Calculated properties

We ran DFT-r2SCAN on Pt6AgSb [Fm-3m] and found that its bulk modulus B is 219 GPa.
We ran DFT-r2SCAN on monoclinic Ba2Ru3O10 [#12] and found that its bulk modulus B is 64 GPa.
When cubic HfNbMoAl [#216] is calculated with DFT-r2SCAN, the bulk modulus B is 168 GPa.
When orthorhombic Ba2EuCu3O7 [#47] is calculated with DFT-r2SCAN, the bulk modulus B is 124 GPa.
When orthorhombic TiNb2Ge6 [#21] is calculated with DFT-r2SCAN, the bulk modulus B is 146 GPa.
We ran DFT-r2SCAN on NaCl-type LaO and found that its bulk modulus B is 135 GPa.
We ran DFT-r2SCAN on tetragonal Y2AgGe2 [#127] and found that its bulk modulus B is 84 GPa.
When orthorhombic CaLaRhGa [#38] is calculated with DFT-r2SCAN, the bulk modulus B is 54 GPa.
We ran DFT-r2SCAN on monoclinic Ni4CuSb [#12] and found that its bulk modulus B is 187 GPa.
We ran DFT-r2SCAN on Ca2Pd2Au [Immm] and found that its bulk modulus B is 77 GPa.
When Sc4In3 [R-3] is calculated with DFT-r2SCAN, the bulk modulus B is 71 GPa.
We ran r2SCAN+rVV10 on monoclinic Sb2S3 [#14] and found that its bulk modulus B is 20 GPa. When Sb2S3 (Pnma) is measured, the bulk modulus is 27.2 GPa (300 K, synchrotron powder XRD).
When orthorhombic Y3Rh2Zn9 [#71] is calculated with DFT-r2SCAN, the bulk modulus B is 97 GPa.
We ran r2SCAN+U on VOF [P21] and found that its bulk modulus B is 169 GPa.
When orthorhombic SnSO4 [#62] is calculated with r2SCAN+rVV10, the bulk modulus B is 30 GPa.
We ran DFT-r2SCAN on Mg2GaAl [P4/mmm] and found that its bulk modulus B is 57 GPa.
We ran r2SCAN+rVV10 on anticotunnite Rb2S and found that its bulk modulus B is 19 GPa.
When orthorhombic CeRh2Si [#63] is calculated with DFT-r2SCAN, the bulk modulus B is 135 GPa.
When tetragonal Rh2TiSi [#139] is calculated with DFT-r2SCAN, the bulk modulus B is 237 GPa.
We ran DFT-r2SCAN on monoclinic V2Ni3Pt4 [#12] and found that its bulk modulus B is 258 GPa.
We ran DFT-r2SCAN on cubic AgPd5Se8 [#216] and found that its bulk modulus B is 86 GPa.
We ran r2SCAN+U on WPO5 [P212121] and found that its bulk modulus B is 66 GPa.
We ran DFT-r2SCAN on orthorhombic Rh5Sn3 [#65] and found that its bulk modulus B is 192 GPa.
When CoIrP [F-43m] is calculated with DFT-r2SCAN, the bulk modulus B is 270 GPa.